DFT (r2SCAN) gives LaMgCu (#189) a shear modulus of elasticity of 15 GPa and an E-modulus of 42 GPa.
DFT (r2SCAN) predicts that V₂Re₃Ru₂Al₃ (#166) (NSP calculation) has a shear modulus of elasticity of 109 GPa and an E-modulus of 286 GPa.
DFT (r2SCAN) gives CaAg₂ (#74) a compression modulus of 56 GPa.
r2SCAN+rVV10 predicts that CsCu₂IBr₂ (#6) has a formation energy from the elements of -0.9 eV/atom.
r2SCAN+U predicts that LiGe₂VO₆ (#14) has a magnetization M of 0.0 μB/atom.
PBEsol+DMFT at 600 K with U = 7 eV, paramagnetic gives orthorhombic BaVS₃ (#36) (u: 7.0, double counting: following, kelvin: 600) a charge gap of the paramagnetic DMFT solution of 0.0 eV, a m*/m_band (DMFT) of 3.2, a DMFT electronic specific heat coefficient per formula unit of 38.7 mJ/(mol K²), a largest persistent on-site moment along one axis in the paramagnetic DMFT solution of 0.9 μ_B and a largest instantaneous local magnetic moment along one axis from DMFT of 1.86 μ_B.
DFT (PBEsol) predicts that NbV₄C₄ (#87) has a volume of 10 A^3/atom.
DFT (r2SCAN) predicts that Ca₅Ge₃H (#140) has a maximum on-site magnetic moment of 0.10 μ_B, a saturation magnetic polarisation Js of 0.05 T, an abs((N_↑ − N_↓)/(N_↑ + N_↓)) at EF of 42 % and a magnetic energy difference ΔE = E_other − EFM (lowest-energy other order) of 7 meV per magnetic atom.
DFT (r2SCAN) gives Li₅Ni₃Ga₄ (#164) a volume of 12 A^3/atom.
r2SCAN+rVV10 predicts that Hf₃Se₂S₄ (#156) has a theoretical band gap of 0.9 eV.
r2SCAN+rVV10 gives RbSc₂F₇ (#65) a compression modulus of 87 GPa.
r2SCAN+rVV10 gives Y₃O₃ICl₂ (#12) a mass per unit volume of 4.56 g/cc and an E_coh per atom of 6.18 eV/atom.
DFT (r2SCAN) gives UVB₄ (#55) (NSP calculation) a mass per unit volume of 9.31 g/cc, an E_coh per atom of 6.48 eV/atom and a total DOS at the Fermi energy of 0.851 per eV per atom.
DFT (PBE) gives LaB₃O₆ (#9) (NSP calculation) a volume of 10 A^3/atom. In the lab, LaB3O6 (C2/c) shows a volume of 10.60 Å³/atom (diffraction).
DFT (PBE) predicts that GdMoO4Cl (C2/m) has a volume of 18 A^3/atom.
DFT (r2SCAN) predicts that BiOF (P63mc) has a volume of 14 A^3/atom. Experimentally, BiOF (P4/nmm) has a volume of 14.57 Å³/atom (diffraction).